{"formula": "rhombohedral Si3C", "sg": "R3m, no. 160", "xc": "r²SCAN", "remark": "without LO-TO splitting", "ω_max(Γ) [1/cm]": 727}
{"formula": "tetragonal BaPbTi2O6", "sg": "P4/mmm, no. 123", "xc": "vdW-DF-C09", "remark": "doubtful: it includes the strain energy of another functional's geometry", "formation energy from the elements [eV atom⁻¹]": -3.05}
{"formula": "β-silicon carbide", "case": "(111) in-plane biaxial strain of +2%", "xc": "r²SCAN", "calculated minimum direct band gap [eV]": 4.875, "lab value": "unstrained SiC (3C, F-43m): smallest direct gap 6.0 eV (298 K)"}
{"formula": "LaY3O6", "sg": "R3", "case": "-1.5% biaxial strain in the (0001) plane", "xc": "GGA-PBEsol", "energy relative to the unstrained structure [meV atom⁻¹]": 6.281, "average in-plane normal stress (+ tensile, − compressive) [GPa]": -4.354}
{"formula": "hexagonal MoMnCdAl9", "sg": "P-6m2, no. 187", "xc": "PET-OMat-S (machine-learned potential)", "bulk modulus B [GPa]": 73}
{"formula": "hexagonal CrWN2", "sg": "P6_3/mmc, no. 194", "xc": "GGA-PBE", "remark": "doubtful", "formation energy from the elements [eV atom⁻¹]": -0.38}
{"formula": "monoclinic PbCdSn2S4", "sg": "C2/m, no. 12", "case": "(100) in-plane biaxial strain of -0.75%", "xc": "GGA-PBEsol", "remark": "doubtful: the gap is so narrow that the bands may be inverted", "hole eff. mass (directional harmonic avg.) [m0]": 0.231}
{"formula": "MgAl2", "sg": "Cmmm", "xc": "GGA-PBE", "D(E) averaged from about 0.4 eV below to about 0.4 eV above EF [states/eV per atom]": 0.392, "ΔE relative to the I4/mmm configuration [meV atom⁻¹]": -8.021}
{"formula": "MoSSe", "sg": "P-6m2", "case": "-0.5% uniaxial strain along [11-20]", "xc": "optB88-vdW", "remark": "doubtful", "effective mass of electrons [m0]": 0.66}
{"formula": "YInAlN3", "sg": "P3m1", "xc": "PET-MAD-S 1.6+D3(BJ) (machine-learned potential)", "bulk modulus B [GPa]": 201}
{"formula": "monoclinic TaMo5N6", "sg": "C2/m, no. 12", "case": "[010] axis strained uniaxially by +1.2%", "xc": "GGA-PBE", "D(E) averaged from about 0.4 eV below to about 0.4 eV above EF [states/eV per atom]": 0.431}
{"formula": "tetragonal PbSb2Te4", "sg": "I-4m2, no. 119", "xc": "LDA", "formation energy from the elements [eV atom⁻¹]": -0.05}
{"formula": "hexagonal ordered W0.5Mo0.5S2", "sg": "P-6m2, no. 187", "xc": "PBE+D3(BJ)", "remark": "without LO-TO splitting", "ω_max(Γ) [1/cm]": 467}
{"formula": "rhombohedral Al4TeSe2S", "sg": "R3m, no. 160", "xc": "PET-MAD-S 1.6+D3(BJ) (machine-learned potential)", "lowest zone-center optical phonon frequency (negative if imaginary) [1/cm]": 21.08}
{"formula": "CdZnTe2", "sg": "P-4m2", "case": "+0.8% uniaxial strain along [001]", "xc": "GGA-PBEsol", "V/N [Å3/atom]": 30.8}
{"formula": "orthorhombic cadmium orthostannate", "xc": "GGA-PBE", "GH [GPa]": 43.13, "Young's modulus (Voigt–Reuss–Hill average) [GPa]": 116.7, "Poisson's ratio (Voigt–Reuss–Hill average)": 0.353, "longitudinal sound velocity vl (polycrystalline) [km s⁻¹]": 5.109, "vt (polycrystal) [km s⁻¹]": 2.437}
{"formula": "TmSb", "sg": "Fm-3m", "xc": "LDA", "magnetic moment per atom [Bohr magnetons per atom]": 0.82}
{"formula": "orthorhombic CoNi3Si8", "sg": "Cmmm, no. 65", "xc": "GFN1-xTB (tight binding)", "V/N [Å3/atom]": 14.5}
{"formula": "TaNbN2", "sg": "Imm2", "xc": "vdW-DF-cx", "V/N [Å3/atom]": 10.7}
{"formula": "tetragonal CoRuSi4", "sg": "I4_1/amd, no. 141", "xc": "GGA-PBEsol", "ρ [g/cc]": 5.533, "average nearest-neighbor distance [angstrom]": 2.326, "lattice parameter a [angstrom]": 5.543, "cell parameter along the c axis [angstrom]": 10.64, "mean bond length between the Ru site and its 8 nearest neighbours [angstrom]": 2.437}
{"formula": "Sn3GeO8", "sg": "I-42m", "case": "at 5 GPa", "xc": "GGA-PBEsol", "relative volume variation [%]": -2.559}
{"formula": "delta-niobium mononitride", "case": "lattice parameters set to ZrN values", "xc": "optB88-vdW", "bulk modulus B [GPa]": 179, "lab value": "NbN (Fm-3m): bulk modulus 319 GPa (on a polycrystal)"}
{"formula": "orthorhombic MnSiN2 (manganese silicon nitride)", "sg": "Pna2_1, no. 33", "case": "(010) in-plane biaxial strain of +1%", "xc": "GGA-PBEsol", "magnetic moment per atom [Bohr magnetons per atom]": 0.00}
{"formula": "orthorhombic Ba2ZrTiO6", "sg": "Pmm2, no. 25", "xc": "rigid-ion Morse (force field)", "remark": "doubtful", "V/N [Å3/atom]": 13.9}
{"formula": "monoclinic ordered GeS0.5Te0.5", "sg": "Cm, no. 8", "case": "P = 8 GPa", "xc": "PET-MAD-S 1.6 (machine-learned potential)", "V/N [Å3/atom]": 20.9}
{"formula": "monoclinic Th3B2C3", "sg": "P2/m, no. 10", "case": "[001] axis strained uniaxially by -2%", "xc": "r²SCAN", "D(E) averaged from about 0.2 eV below to about 0.2 eV above EF [states/eV per atom]": 0.319, "energy relative to the unstrained structure [meV atom⁻¹]": 7.067, "σ (uniaxial, tension positive) [GPa]": -7.098}
{"formula": "monoclinic CoNiAl2", "sg": "P2/m, no. 10", "case": "(010) in-plane biaxial strain of +1.5%", "xc": "r²SCAN", "D(E) averaged from about 0.2 eV below to about 0.2 eV above EF [states/eV per atom]": 0.500, "mean magnitude of the group velocity on the Fermi surface [10⁵ m/s]": 4.495, "spin polarization near the Fermi level [%]": -35.53, "largest on-site spin moment [μ_B]": 1.143}
{"formula": "trigonal MgCoO2", "sg": "P3m1, no. 156", "xc": "GGA-PBE", "remark": "not the ground state", "calculated band gap [eV]": 0.15}
{"formula": "trigonal Sn3SiS4Se4", "sg": "P-3m1, no. 164", "xc": "rev-vdW-DF2", "remark": "doubtful: the gap is so narrow that the bands may be inverted", "hole eff. mass (directional harmonic avg.) [m0]": 0.517}
{"formula": "tetragonal Zn4HfSiO8", "sg": "I-4, no. 82", "xc": "GGA-PBEsol", "remark": "doubtful", "hole eff. mass (directional harmonic avg.) [m0]": 3.362}
{"formula": "hexagonal Au2AgIn", "sg": "P-6m2, no. 187", "case": "P = 0.5 GPa", "xc": "LDA", "remark": "doubtful", "cell parameter along the c axis [angstrom]": 16.12}
{"formula": "tetragonal InGaAl2P4", "sg": "P-4m2, no. 115", "xc": "LDA", "calculated minimum direct band gap [eV]": 1.564}